## Heusler Ni2FeSi (Fm-3m)
DFT-PBE results
bulk elastic modulus: 190 GPa

## ScAlO3 (R32), under biaxial strain of +0.75% in the (10-10) plane
DFT (LDA) results
E_strained − E_unstrained: 1.311 meV/atom
average in-plane stress (tensile positive): 2.839 GPa

## PAsO4 (Pnma), under biaxial strain of -2% in the (100) plane
r2SCAN+D3(BJ) results
conduction-band effective mass: 1.18 m_0

## MoGaAs (I4mm), under biaxial strain of +0.8% in the (110) plane
DFT (LDA) results
N(E) within ~0.2 eV of E_F: 0.239 states/eV per atom
Fermi-surface average of v_F: 3.645 10⁵ m/s
E_strained − E_unstrained: 2.474 meV/atom
average in-plane stress (tensile positive): 3.224 GPa

## Na3BrI2 (P-3m1), under biaxial strain of +1% in the (0001) plane
DFT-PBE results
lowest optical-branch frequency at the BZ center (negative for an imaginary mode): 42.58 cm^-1
⟨ε_∞⟩: 3.178

## K2Zn6O7 (P4_2/mnm), under biaxial strain of -2.4% in the (001) plane
HSE06@PBE results
calculated band gap: 2.7 eV

## Si4GeC3 (P-43m), -1% strain applied along the [111] axis
DFT (r2SCAN) results
remark: doubtful
N(E) within ~0.2 eV of E_F: 0.086 states/eV per atom

## Ni (Fm-3m)
DFT (r2SCAN) results
N(E) within ~0.2 eV of E_F: 1.263 states/eV per atom
Fermi-surface average of v_F: 3.458 10⁵ m/s
spin polarization ratio near the Fermi energy: -77.83 %
isotropic shear modulus μ (Hill approximation): 105.2 GPa
Hill Young's modulus E_H: 271.4 GPa
c11: 302.7 GPa
experimental value: shear modulus = 76 GPa (electroformed), Young's modulus = 207 GPa (bulk), C11 = 246.5 GPa (fcc)

## Pd4Se3S5 (R3), -0.8% biaxial strain in the (0001) plane
DFT-PBEsol results
cell volume per atom: 18 Å3/atom

## Li2TaNbO6 (R3), -1% uniaxial strain along [0001]
DFT-PBEsol results
mean lateral strain ε_lat: 0.291 %

## AlB3N3P (Cm)
PBE0@PBE results
calculated smallest valence-to-conduction band gap at the same k-point: 3.067 eV

## RuCoCuAl (F-43m)
MACE-MPA-0 (machine-learned potential) results
lowest optical-branch frequency at the BZ center (negative for an imaginary mode): 153.3 cm^-1

## Sn5Ga3 (R-3m)
SevenNet-0 (machine-learned potential) results
remark: doubtful: it relaxed to a cell whose proportions differ from the given one's by over 8%
isotropic shear modulus μ (Hill approximation): 3.87 GPa
Hill Young's modulus E_H: 11.28 GPa
isotropic Poisson ratio (VRH): 0.458
polycrystalline longitudinal sound velocity: 2.745 km/s
transverse acoustic velocity v_T in polycrystalline form: 0.767 km/s
Debye characteristic temperature from elastic data: 88.69 K

## Co4GeSi3 (R3), +2.25% shear strain between [11-20] and [0001]
PET-OMat-S (machine-learned potential) results
E_strained − E_unstrained: 1.753 meV/atom
shear stress: 2.215 GPa

## Na6AsPSe8 (P-4), under biaxial strain of -0.75% in the (001) plane
DFT-PBE results
cell volume per atom: 25 Å3/atom

## BaPbHf2S6 (P4/mmm)
DFT-PBEsol results
enthalpy of formation: -1.4 eV per atom

## 21R-SiC (R3m), -1% strain applied along the [0001] axis
DFT-PBEsol results
E_strained − E_unstrained: 1.771 meV/atom
uniaxial stress (+ tensile, − compressive): -5.439 GPa

## Pt2Si (I4/mmm), -1% biaxial strain in the (001) plane
DFT-PBEsol results
cell volume per atom: 15 Å3/atom
experimental value: unstrained Pt2Si (I4/mmm): volume = 15.49 Å³/atom (diffraction)

## SnSi3Ge4 (I-42m)
DFT-PBEsol results
enthalpy of formation: 0.0 eV per atom

## InFeSe2 (I4/mcm)
DFT (LDA) results
remark: doubtful
N(E) within ~0.2 eV of E_F: 0.919 states/eV per atom

## MnP-type NiSi (Pnma), under biaxial strain of +3% in the (001) plane
DFT-PBEsol results
remark: doubtful
E_strained − E_unstrained: 19.72 meV/atom

## B2NP (R3m)
hybrid DFT (HSE06) results
calculated band gap: 1.0 eV

## TiNbSe4 (Cmmm)
DFT-PBE results
calculated band gap: 0.0 eV

## 2H-AgAlO2, under biaxial strain of +1.5% in the (0001) plane
PBE+D3(BJ) results
cell volume per atom: 12 Å3/atom
experimental value: unstrained AgAlO2 (P63/mmc): volume = 11.09 Å³/atom (diffraction)